PET-OMat-S (machine-learned potential) predicts that trigonal NbMoN₂ (P3̄m1) (-2% uniaxial strain along [0001]) has a volume per atom of 10.5 Å³ per atom.
PBEsol predicts that cubic Au₃As (Pm3̄m) has a volume per atom of 17.6 Å³ per atom.
PET-OMat-S (machine-learned potential) predicts that Ru5Rh (Pmm2) (+1% biaxial strain in the (001) plane) has a volume per atom of 14.0 Å³ per atom.
PW91 gives orthorhombic lead titanate (PbTiO₃) (Amm2) a volume per atom of 13.0 Å³ per atom. In experiments on PbTiO3 (P4mm), the volume is 12.63 Å³/atom (diffraction).
PBE+U predicts that monoclinic Na₂Co₂O₃ (P2₁/c) has a volume per atom of 13.1 Å³ per atom.
MACE-MPA-0 (machine-learned potential) gives HfZr2TiS8 (Pmm2) (remark: doubtful: it relaxed to a cell whose proportions differ from the given one's by over 8%) a volume per atom of 19.6 Å³ per atom.
SevenNet-l3i5+D3(BJ) (machine-learned potential) predicts that rhombohedral ScGa₂AlO₆ (R3) has a volume per atom of 9.9 Å³ per atom.
r²SCAN predicts that K2NiF4-type dicalcium silicate (I4/mmm) (+1% biaxial strain in the (110) plane) has a volume per atom of 10.8 Å³ per atom. When unstrained Ca2SiO4 (P21/c) is measured, the volume is 12.36 Å³/atom (diffraction).
SevenNet-0 (machine-learned potential) gives rhombohedral NiFe (R3̄m) (+1.5% biaxial strain in the (0001) plane) a volume per atom of 11.5 Å³ per atom. When unstrained NiFe (P4/mmm) is measured, the volume is 11.49 Å³/atom (diffraction).
PET-MAD-S 1.6+D3(BJ) (machine-learned potential) gives monoclinic Y₆ScAlN₈ (C2/m) (-1% biaxial strain in the (001) plane) a volume per atom of 13.2 Å³ per atom.
PET-MAD-S 1.6 (machine-learned potential) predicts that C54 RuAl₂ (+2% uniaxial strain along [100]) has a volume per atom of 14.0 Å³ per atom.
PET-OMat-S (machine-learned potential) predicts that trigonal YbAl₂Sb₂ (P3̄m1) has a volume per atom of 25.4 Å³ per atom.
PBE+D3(BJ) predicts that trigonal PbCdI₄ (P3m1) has a volume per atom of 38.4 Å³ per atom.
TPSS gives B2 TiNi (Pm-3m) (at 9 GPa) a volume per atom of 12.6 Å³ per atom. In the lab, TiNi (P21/m) at ambient pressure shows a volume of 13.64 Å³/atom (diffraction).
MACE-MPA-0 (machine-learned potential) gives KScNb2O6 (P4/mmm) a volume per atom of 13.0 Å³ per atom.
PET-OMat-S (machine-learned potential) gives Ti2NbTa2C5 (R3m) (at 1.5 GPa) a volume per atom of 10.8 Å³ per atom.